Compound & Symmetry & Method & Average electron effective mass [m₀] & experiment \\
\hline
Mg2PI & R-3m, #166 & r²SCAN+rVV10 & 0.48 & - \\
potassium plumbite & P-1, #2 & r²SCAN+rVV10 & 0.85 & - \\
ZnBe2I4Br2 & Ibam & r2SCAN meta-GGA & 1.56 & - \\
gallium(III) arsenate & I-4, #82 & r2SCAN meta-GGA & 0.52 & - \\
TlPb2Ta3O10 & Cmcm, #63 & r2SCAN meta-GGA & 1.24 & - \\
thallium antimony disulfide & P21/c, #14 & r²SCAN+rVV10 & 0.38 & - \\
TeO3 & R-3c & r2SCAN meta-GGA & 0.56 & - \\
MoSeS & P63mc & r2SCAN meta-GGA & 0.53 & - \\
zinc phosphorus triselenide & P-31c, #163 & r²SCAN+rVV10 & 0.21 & - \\
KBeAs & P4/nmm & r2SCAN meta-GGA & 0.37 & - \\
Mg4P2Te & I-4m2, #119 & r2SCAN meta-GGA & 0.37 & - \\
Rb2TlAgBr6 & P21/c, #14 & r²SCAN+rVV10 & 0.59 & - \\
MgMn2Sb2 & P-3m1 & r2SCAN meta-GGA & 0.64 & - \\
AlGePo & R-3m & r²SCAN+rVV10 & 0.07 & - \\
SrBi2O4 & C2/m & r²SCAN+rVV10 & 0.49 & - \\
MgTeO4 & P21/c, #14 & r2SCAN meta-GGA & 0.46 & - \\
indium(II) telluride & Cmc21, #36 & r2SCAN meta-GGA & 0.31 & InTe (tetragonal, I4/mcm): electron mass = 0.09 m_e \\
InAlO3 & P63/mmc, #194 & r2SCAN meta-GGA & 0.30 & - \\
β-bismuth(I) iodide & C2/m, #12 & r2SCAN meta-GGA & 0.22 & electron mass = 0.15 m_e (2.6e+18 carriers per cm³, in the basal plane, Shubnikov-de Haas cyclotron mass) \\
LiMgCd3P3 & Cm, #8 & r2SCAN meta-GGA & 0.12 & - \\
CaGa2SiO6 & C2, #5 & r2SCAN meta-GGA & 0.39 & - \\
SiAsH & Cmc21 & r2SCAN meta-GGA & 0.34 & - \\
HfGeTe4 & Cmc21 & r²SCAN+rVV10 & 0.41 & - \\
ZrTiN2I2 & Pmm2, #25 & r²SCAN+D4 & 0.47 & - \\
RbK2Au3P2 & R-3m, #166 & r²SCAN, without spin-orbit coupling & 0.36 & - \\
MnGeTe2 & I41/amd, #141 & r²SCAN+rVV10 & 0.25 & - \\
Cs2AgAsBr6 & Fm-3m & r²SCAN+rVV10 & 0.27 & - \\
SrCdSi2O6 & C2/c, #15 & r2SCAN meta-GGA & 0.43 & - \\
chromous sulfide & P42/mmc, #131 & r2SCAN meta-GGA & 0.63 & - \\
Sr2BiTaO6 & P-1, #2 & r2SCAN meta-GGA & 0.72 & - \\
alpha-GeSe & Pnma & r2SCAN meta-GGA & 0.23 & - \\
Pb2LuSbO6 & R3, #146 & r2SCAN meta-GGA & 0.44 & - \\